{"formula": "Rb2Sr2AsSb", "sg": "P4mm", "xc": "M06", "calculated band gap [eV]": 2.13}
{"formula": "FePt2Cd", "sg": "P4/mmm", "xc": "PBEsol", "density of states within about 0.2 eV of the Fermi level [states/eV per atom]": 0.585, "mean Fermi velocity [10⁵ m/s]": 5.061, "spin polarisation near the Fermi level [%]": -47.70, "shear modulus (Hill average) [GPa]": 72.58, "Young's modulus (Hill average) [GPa]": 193.4, "elastic constant C11 [GPa]": 306.4}
{"formula": "InGa3Te3S", "sg": "P3m1", "case": "-2% biaxial strain in the (0001) plane", "xc": "r²SCAN+D3(BJ)", "volume [Å³ per atom]": 28.6}
{"formula": "Ti3InB", "sg": "Pm-3m", "xc": "optPBE-vdW", "density of states within about 0.2 eV of the Fermi level [states/eV per atom]": 0.753, "shear modulus (Hill average) [GPa]": 88.95, "Young's modulus (Hill average) [GPa]": 215.0, "elastic constant C11 [GPa]": 280.1, "elastic constant C12 [GPa]": 44.27, "elastic constant C44 [GPa]": 73.57}
{"formula": "RbAsS2", "sg": "Cc", "xc": "MS2", "calculated band gap [eV]": 2.35}
{"formula": "IrNiSi4", "sg": "P4/mmm", "xc": "PBEsol", "bulk modulus [GPa]": 181}
{"formula": "HfZr2", "sg": "P6/mmm", "case": "-1% biaxial strain in the (0001) plane", "xc": "HSE06", "remark": "without LO-TO splitting", "top optical phonon [cm⁻¹]": 157}
{"formula": "BiSCl", "sg": "P3m1", "xc": "HSE06+D3", "lowest optical phonon at the zone centre (negative if imaginary) [cm⁻¹]": 95.51}
{"formula": "Sr2AlTaO6", "sg": "I4/m", "xc": "PET-MAD-S 1.6 (machine-learned potential)", "shear modulus (Hill average) [GPa]": 117.2, "Young's modulus (Hill average) [GPa]": 287.8, "elastic constant C11 [GPa]": 338.4, "elastic constant C12 [GPa]": 83.80, "elastic constant C13 [GPa]": 107.1, "elastic constant C33 [GPa]": 314.4}
{"formula": "Hf3NbCN3", "sg": "Pmm2", "xc": "r2SCAN", "remark": "doubtful: the k-mesh, or the interpolation on it, may be too coarse", "density of states within about 0.2 eV of the Fermi level [states/eV per atom]": 0.285}
{"formula": "AgAlSnS4", "sg": "I-4", "case": "+1.6% biaxial strain in the (001) plane, other dimensions held", "xc": "PBEsol", "energy relative to the unstrained cell [meV/atom]": 2.512, "mean in-plane stress, positive in tension [GPa]": 1.052}
{"formula": "MnPt5", "sg": "Cmmm", "xc": "PBEsol", "longitudinal speed of sound in a polycrystal [km/s]": 4.421, "transverse speed of sound in a polycrystal [km/s]": 2.173, "elastic Debye temperature [K]": 296.6}
{"formula": "HfTaAl2", "sg": "Cmmm", "xc": "PBEsol", "lowest optical phonon at the zone centre (negative if imaginary) [cm⁻¹]": 71.68, "electron-phonon coupling constant λ": 0.631, "electrons' mean free path at 300 K [nm]": 6.400}
{"formula": "CsGaSbH", "sg": "P3m1", "xc": "SevenNet-l3i5+D3(BJ) (machine-learned potential)", "shear modulus (Hill average) [GPa]": 11.23, "Young's modulus (Hill average) [GPa]": 29.58, "elastic constant C11 [GPa]": 44.44, "elastic constant C12 [GPa]": 17.41, "elastic constant C13 [GPa]": 19.57, "elastic constant C33 [GPa]": 40.95}
{"formula": "Cu2NiSn", "sg": "P4/mmm", "xc": "MS-B86bl", "energy of formation [eV per atom]": -0.07, "lab value": "Cu2NiSn (alloy, Fm-3m): formation enthalpy -56.39 kJ/mol (298 K, tin solution drop calorimetry)"}
{"formula": "Sr2AuO2Br", "sg": "R-3m", "xc": "PBEsol+D3(BJ)", "remark": "doubtful: it includes the strain energy of another functional's geometry", "energy of formation [eV per atom]": -2.14}
{"formula": "LiNiH3", "sg": "Pm-3m", "xc": "PBEsol", "volume [Å³ per atom]": 6.6}
{"formula": "CuAuHgSiSe4", "sg": "I-4", "xc": "HISS", "calculated band gap [eV]": 1.03}
{"formula": "RbAcSeTe", "sg": "R3m", "case": "on the lattice of KAcSeTe", "xc": "r2SCAN", "mean distance to the nearest neighbour [Å]": 3.264, "mean distance from the Rb site to its 6 nearest neighbours [Å]": 3.527}
{"formula": "Rb2LaBiSe4", "sg": "P2/m", "xc": "PBEsol", "mean electronic relative permittivity": 6.821, "long-wavelength refractive index (mean over directions)": 2.612}
{"formula": "NdPdGa6", "sg": "P4/mmm", "xc": "SevenNet-l3i5 (machine-learned potential)", "energy of formation [eV per atom]": -0.49}
{"formula": "NaH3N3C3O3Cl", "sg": "R3m", "case": "-2.25% biaxial strain in the (0001) plane", "xc": "PBEsol", "static permittivity": 4.2}
{"formula": "KIF6", "sg": "R-3", "xc": "HLE16", "remark": "doubtful", "hole mass (harmonic mean over directions) [m_e]": 6.328}
{"formula": "AuAg4", "sg": "I4/m", "case": "at 5 GPa", "xc": "LDA", "density of states within about 0.2 eV of the Fermi level [states/eV per atom]": 0.261}